DFT results

At the EAM (force field) level, tetragonal Ti4Pd4Au3 (101) (I4/mmm) (t_film = 9.9 Å) shows an E_surf of 1.5 J/m^2.
Experimentally, Ta2Ni (I4/mcm) has a band gap of 0 eV (C16, a metal, no gap). At the mBEEF level, CuAl2-type Ta2Ni shows a calculated VBM–CBM gap of 0.0 eV.
At the PET-OMat-S (machine-learned potential) level, Sc substituting for Hf (site 2 of 2) in Hf3Ta4C7 (P-1) (1 in 6) shows an energy of substitution of 0.3 eV.
At the DFT-HSE06 level, the (101) surface of TiZn (P4/mmm) (4.5 Å film) shows an electronic DOS in a window of about ±0.2 eV centered on the Fermi energy of 1.139 states/eV per atom.
According to DFT-r2SCAN, cubic TiV2Mo (110) (F-43m) (t_film = 4.3 Å) has an electronic DOS in a window of about ±0.2 eV centered on the Fermi energy of 1.665 states/eV per atom.
At the DFT-PBEsol level, the point defect Ag_{Ni} in tetragonal TiNiAl5 (P4/mmm) (sublattice concentration 1/4) shows an electronic DOS in a window of about ±0.4 eV centered on the Fermi energy of 0.509 states/eV per atom.
According to DFT-HSE06, monoclinic Ra2Na3AgSi2S8 (P2) (remark: doubtful: the result may have an error that comes from the set-up or the analysis) has a photon energy at which the absorption coefficient reaches 10 μm⁻¹ of 4.394 eV.
According to DFT-HSE06, the point defect Hf_{Ca} in orthorhombic Ca2RhPt3Si4 (C222) (sublattice concentration 1/6) has an electronic DOS in a window of about ±0.4 eV centered on the Fermi energy of 0.286 states/eV per atom.
According to DFT-r2SCAN, triclinic Hf3Ti5C2N4 (P1) has an average bond length from Ti to its 4 closest atoms of 2.146 angstrom.
According to SOGGA, a (010) film of MgLa2IrO6 (roughly 8 Å in thickness, outermost O sites occupied by Se) has an electronic DOS in a window of about ±0.2 eV centered on the Fermi energy of 0.189 states/eV per atom, a spin polarisation of the electronic states near the Fermi level of 51.13 % and a highest spin magnetic moment among all atomic sites of 0.245 μB.
According to DFT-HSE06, the neutral point defect V_{Cu} (next to 10 Au and 2 Cu) in orthorhombic Au5Cu3 (Cmmm) (supercell of 32 atoms, under gold-rich conditions) (remark: doubtful: it includes the strain energy of another functional's geometry) has a formation energy of 0.4 eV.
When EuI2 (P21/c) is measured, the volume is 41.04 Å³/atom (diffraction). At the CHGNet 0.3.0 (machine-learned potential) level, monoclinic EuI2 shows a volume per atom of 42 A^3/atom.
According to DFT-r2SCAN, trigonal Zr3IrCoNiAl3 (P3) has a lattice parameter along the a axis of 6.992 angstrom and a lattice parameter c of 3.448 angstrom.
At the DFT-PBEsol level, hexagonal Y3NiCu2Al3 (P-62m) shows an electronic DOS in a window of about ±0.2 eV centered on the Fermi energy of 0.787 states/eV per atom.
At the rVV10 level, the point defect Ta_{Nb} (site 1 of 2) in hexagonal NbSe2 (P63/mmc) (sublattice concentration 1/12) shows an electronic DOS in a window of about ±0.4 eV centered on the Fermi energy of 0.644 states/eV per atom.
Experimentally, AuSn4 (η, PtSn4 type, Aea2) has a density of 9.2 g/cm³. According to DFT-r2SCAN, tetragonal AuSn4 (I41/a) has a lattice parameter along the a axis of 6.347 angstrom, a lattice parameter c of 13.00 angstrom, a density of 8.520 g/cm3, an average distance from each atom to its closest neighbor of 2.911 angstrom and a minimum atomic pair distance r_min of 2.911 angstrom.